Computed values

With r2SCAN+U, we obtain for Fr2KMnO4 [P21/m] a formation energy of -1.77 eV atom⁻¹.

Calculations on CsAg₂P [I4₁/amd, no. 141] with hybrid DFT (HSE06) yield a calculated direct band gap of 2.00 eV, a density of 4.58 g/cm3 and an energy relative to the most stable decomposition products of 43 meV atom⁻¹.

With DFT (r2SCAN), we obtain for TlCu₂VS₄ [I4̄, no. 82] a net magnetization of 0.00 Bohr magnetons per atom.

Calculations on Cs₃Sb₂Br₉ [P3̄m1, no. 164] with r2SCAN+rVV10 yield a calculated band gap E_g of 2.01 eV. In the lab, Cs3Sb2Br9 (P-3m1) shows an optical gap of 2.66 eV (powder, exciton absorption peak).

With DFT (r2SCAN), we obtain for LiMn₂FeO₄ [Pmn2₁, no. 31] a V/N of 11.9 Å^3/atom.

Calculations on CsAgCoTe₂ [Cccm, no. 66] with r2SCAN+rVV10 yield a density of 6.00 g/cm3, an energy relative to the most stable decomposition products of 22 meV atom⁻¹ and a cohesive energy per atom of 3.29 eV atom⁻¹.

With DFT (r2SCAN), we obtain for K2Eu(CO3)2 [R-3m] a max. atomic moment of 6.73 μ_B, a μ_0M_s of 0.50 T and an energy gain of the FM state over the most stable alternative spin configuration of 0.0 meV per magnetic atom.

Calculations on CuSe₂Br [P2₁/c, no. 14] with DFT (r2SCAN) yield an ion-clamped dielectric constant (r²SCAN) of 7.90.

With r2SCANh, we obtain for PbS2O6 [R-3] a net magnetization of 0.00 Bohr magnetons per atom.

Calculations on GdBrCl [R3m, no. 160] with r2SCAN+rVV10 yield a calculated direct band gap of 1.38 eV.

With r2SCAN+rVV10, we obtain for Rb₂Pb(OH)₆ [R3̄, no. 148] a calculated band gap E_g of 2.77 eV.

With r2SCAN+U, with Eu²⁺ and U = 5 eV, we obtain for Eu₂HOBr [Cmme, no. 67] a position of the lowest unoccupied 4f level (r2SCAN+U) of 12.0 eV and a position of the highest occupied 4f level (r2SCAN+U) of 1.7 eV.